{"compound": "potassium hexafluoroantimonate (KSbF6)", "space_group": "Fm-3m, #225", "system": "(001) slab, 13.6 Å film", "method": "PBEsol+D3(BJ)", "ionization energy [eV]": 9.28}
{"compound": "LaZn5Ga2", "space_group": "Immm, #71", "system": "(010) slab, 14.1 Å film", "method": "r2SCAN", "average DOS within approximately ±0.2 eV of the Fermi level [states/eV per atom]": 0.280}
{"compound": "NaGeSbO5", "space_group": "C2/c", "system": "Al substituting for Ge, 1 in 6", "method": "r2SCAN", "a [angstrom]": 6.753, "lattice constant b [angstrom]": 8.908, "c lattice constant [angstrom]": 7.284, "average of the 4 shortest interatomic distances from the doping site [angstrom]": 1.754, "per-atom volume change ΔV/V0 [%]": 0.519}
{"compound": "LaAu2", "space_group": "Imma", "method": "r2SCAN", "a [angstrom]": 4.725, "lattice constant b [angstrom]": 7.412, "c lattice constant [angstrom]": 8.302, "crystal density [g/cm3]": 12.17, "mean nearest-neighbour distance [angstrom]": 2.930, "minimum atomic pair distance r_min [angstrom]": 2.748}
{"compound": "ordered Sn0.5Ge0.5Se", "space_group": "P2_1/m, #11", "method": "HSE06", "calculated band gap Eg [eV]": 1.18}
{"compound": "MgRh2", "space_group": "P6_3/mmc, #194", "system": "(10-10) slab, 8.8 Å film", "method": "rev-vdW-DF2", "vacuum work function [eV]": 4.43}
{"compound": "Lu2S3O", "space_group": "Cm, #8", "method": "PBEsol", "average electron effective mass [m0]": 0.64}
{"compound": "YCuSi", "space_group": "P63/mmc", "system": "neutral Y interstitial, 24-atom cell", "method": "r²SCAN+D3(BJ)-ATM", "average DOS within approximately ±0.4 eV of the Fermi level [states/eV per atom]": 0.439}
{"compound": "CuFeSb", "system": "(100) film, about 8 Å thick, with Ag for the outermost Cu", "method": "HSE06", "average DOS within approximately ±0.2 eV of the Fermi level [states/eV per atom]": 0.230, "degree of spin polarisation around EF [%]": 51.32, "maximum local spin moment [μ_B]": 3.067}
{"compound": "Nb6ZrV2Cr3", "space_group": "Cmmm, #65", "method": "HSE06", "calculated band gap Eg [eV]": 0.00}
{"compound": "Sc3PdGa5", "space_group": "P-62m, #189", "method": "HSE06", "B0 [GPa]": 105}
{"compound": "Na2MgSnSe4", "space_group": "I-4, #82", "method": "r2SCAN", "B0 [GPa]": 24}
{"compound": "Sn3Ge3Se4Te2", "space_group": "Cm", "method": "PBEsol", "formation energy [eV/atom]": -0.28}
{"compound": "Ta2NbVN4", "space_group": "P-6m2, #187", "system": "Mn dopant on a vanadium site, 1 in 4", "method": "PET-OMat-S (machine-learned potential)", "substitution energy [eV]": 2.07}
{"compound": "TiPt12In3", "space_group": "P4/mmm", "system": "neutral Pt vacancy (site 3 of 5), 32-atom cell, from the pure elements", "method": "r2SCAN", "E_f [eV]": 1.27}
{"compound": "stannite Cu2HgSiTe4", "space_group": "I-42m", "system": "Pd substituting for Si, 1 in 4", "method": "r2SCAN", "substitution energy [eV]": 0.49}
{"compound": "Mg2CuAl", "space_group": "P4mm, #99", "method": "EAM (force field)", "lowest q = 0 optical phonon frequency ν_opt (minus sign if imaginary) [cm^-1]": 97.27}
{"compound": "VTaMo2O10", "space_group": "P4mm, #99", "system": "Nb dopant on a Mo site, 1 in 4", "method": "PBEsol", "average DOS within approximately ±0.4 eV of the Fermi level [states/eV per atom]": 0.216, "degree of spin polarisation around EF [%]": 0.90, "cell spin magnetic moment [μ_B]": 1.567, "maximum local spin moment [μ_B]": 0.503}
{"compound": "PdAu3Cu2In3", "space_group": "P-62m", "system": "(10-10) surface, 6.6 Å film", "method": "PBEsol", "surface energy σ [J/m²]": 1.12}
{"compound": "VMoMnFeAl", "space_group": "R3m, #160", "method": "PBEsol", "B0 [GPa]": 239}
{"compound": "Y6CuBi2", "space_group": "P31m, #157", "method": "LDA", "average DOS within approximately ±0.4 eV of the Fermi level [states/eV per atom]": 1.371, "maximum local spin moment [μ_B]": 0.000}
{"compound": "Na2Ga2GeSe6", "space_group": "Fdd2, #43", "system": "Al dopant on a Ge site, 1 in 4", "method": "PBEsol", "substitution energy [eV]": -0.48}
{"compound": "WMoSe3Te", "space_group": "Pmm2", "method": "GW (G0W0@PBEsol)", "calculated widest band gap in the vicinity of the Fermi level [eV]": 1.087, "calculated energy gap between occupied and unoccupied states [eV]": 1.087}
{"compound": "SnWMoSe5S", "space_group": "Cm, #8", "method": "SOGGA", "average DOS within approximately ±0.4 eV of the Fermi level [states/eV per atom]": 0.276}
{"compound": "CsFe2Se3", "space_group": "Cmcm, #63", "method": "PBEsol", "a [angstrom]": 9.637, "lattice constant b [angstrom]": 11.49, "c lattice constant [angstrom]": 5.289, "crystal density [g/cm3]": 5.459, "mean nearest-neighbour distance [angstrom]": 2.453, "minimum atomic pair distance r_min [angstrom]": 2.227, "expt.": "a = 9.834, b = 11.828, c = 5.673 Å (single crystal, single-crystal diffraction, on the paper's own axes)"}
{"compound": "Sc2NO", "space_group": "R-3m, #166", "system": "Zr dopant on a Sc site, 1 in 26", "method": "r²SCAN+SOC", "substitution energy [eV]": 0.99}
{"compound": "Cs2Ga2As2O", "system": "(110) film, about 8 Å thick (on the ordered crystal's own axes), with Rb for the outermost Cs", "method": "PBEsol", "EA [eV]": 2.12}
{"compound": "LaNiGa", "space_group": "P63/mmc", "system": "(11-20) surface, 4.3 Å film", "method": "PET-OMat-S (machine-learned potential)", "surface energy σ [J/m²]": 1.00}
{"compound": "Ta2Zn3Al3", "space_group": "Pmmm, #47", "system": "neutral Zn antisite on the Al site (site 2 of 3), 32-atom cell, from the pure elements", "method": "PBEsol", "E_f [eV]": -0.09}
{"compound": "Zr8Ga4CN3", "space_group": "P-3m1", "system": "neutral Zr vacancy (site 4 of 4), 48-atom cell", "method": "r2SCAN", "average DOS within approximately ±0.4 eV of the Fermi level [states/eV per atom]": 0.346}
{"compound": "cerium sesquisulfide (Ce2S3)", "space_group": "Pnma, #62", "system": "(010) slab, 7.9 Å film", "method": "PBEsol", "average DOS within approximately ±0.2 eV of the Fermi level [states/eV per atom]": 2.689, "degree of spin polarisation around EF [%]": 95.05, "maximum local spin moment [μ_B]": 0.976}
{"compound": "BeCdSe2", "space_group": "Pmc2_1, #26", "method": "PBEsol", "remark": "without LO-TO splitting", "top zone-centre optical mode [cm^-1]": 519}